We ran PET-MAD-S 1.6 (machine-learned potential) on Zn5S2Se2Te [R3m] (+2.4% biaxial strain in the (10-10) plane) and found that its total energy per atom referenced to zero strain is 9.235 meV atom⁻¹ and its mean in-plane stress (negative in compression) is 2.671 GPa.
When CoVSe4 [Cmmm] (at 10 GPa) is calculated with AM05, the calculated band gap E<sub>g</sub> is 0.0 eV.
When RuCoNi<sub>2</sub>Ge<sub>4</sub> [Pm] is calculated with DFT (r2SCAN), the ΔE<sub>f</sub> is -0.2 eV per atom.
We ran DFT (PBEsol) on TaCd<sub>3</sub> [Pm-3m] and found that its density is 11.46 g/cc, its average nearest-neighbor distance ⟨d<sub>NN</sub>⟩ is 2.983 angstrom, its lattice parameter a is 4.218 angstrom and its average distance from the Ta site to its 12 nearest neighbors is 2.983 angstrom.
When RuCo [P3m1] is calculated with DFT (PBEsol), the electronic DOS in a window of about ±0.2 eV centered on the Fermi energy is 1.021 states/eV per atom, the spin polarization near the Fermi level is -11.10 % and the largest local magnetic moment (spin contribution) is 1.392 μB.
We ran DFT (r2SCAN) on ordered Hf<sub>0.5</sub>Zr<sub>0.5</sub>WP<sub>2</sub> [Pmm2] ((010) biaxial strain, ε = -2.25%) and found that its lattice parameter a is 3.199 angstrom, its unit cell dimension b is 3.468 angstrom, its cell parameter along the c axis is 11.35 angstrom, its density is 10.04 g/cc, its average nearest-neighbor distance ⟨d<sub>NN</sub>⟩ is 2.483 angstrom and its d<sub>min</sub>(W–first shell) is 2.415 angstrom.
We ran HSE06@PBE on ordered NaTa<sub>0.5</sub>Nb<sub>0.5</sub>O<sub>3</sub> [Amm2] (under uniaxial strain of +1.6% in the [010] direction) and found that its calculated band gap E<sub>g</sub> is 4.1 eV.
When CuCrHfSe<sub>4</sub> [P2/m] (under uniaxial strain of +2% in the [001] direction) is calculated with hybrid DFT (HSE06), the largest local magnetic moment (spin contribution) is 3.113 μB.
We ran DFT (PBE) on HgO [P6<sub>3</sub>mc] and found that its lowest zone-centre optic mode frequency (negative when imaginary) is 28.92 cm⁻¹.
When CrIr<sub>3</sub> [Pm-3m] is calculated with DFT (PBEsol) (remark: without LO-TO splitting), the top zone-centre optical mode is 188 cm⁻¹.
We ran DFT (r2SCAN) on ZnSiCl<sub>6</sub> [P-3] and found that its relative energy vs. R-3 ordering is -26.55 meV atom⁻¹.
We ran DFT (r2SCAN) on ScTaAg2Ga2 [Pmc21] and found that its electronic DOS in a window of about ±0.4 eV centered on the Fermi energy is 0.366 states/eV per atom.
Measurements on unstrained SiC (alpha, wurtzite, P63mc) find an electron mass of 0.6 m_e (300 K). We ran DFT (PBE) on 21R-SiC (under uniaxial strain of +1.5% in the [0001] direction) and found that its electron effective mass is 0.52 m₀.
Experiment gives unstrained LiTaO3 (R3c) a volume of 10.56 Å³/atom (diffraction). We ran DFT (PBEsol) on ferroelectric LiTaO<sub>3</sub> [R3c] ((0001) biaxial strain, ε = +2.25%) and found that its cell volume per atom is 11 Å³/atom.
We ran LDA (VWN) on hexagonal Gd<sub>2</sub>O<sub>3</sub> [P-3m1] ((0001) biaxial strain, ε = -1%) and found that its net spin moment is 2.8 Bohr magnetons per atom.
Experiment gives SiO2 (P42/mnm) at ambient pressure an optical gap of 8.75 eV (single crystal, 290 K, optical absorption threshold). When rutile-type SiO<sub>2</sub> (9 GPa) is calculated with hybrid DFT (HSE06), the calculated band gap E<sub>g</sub> is 7.7 eV.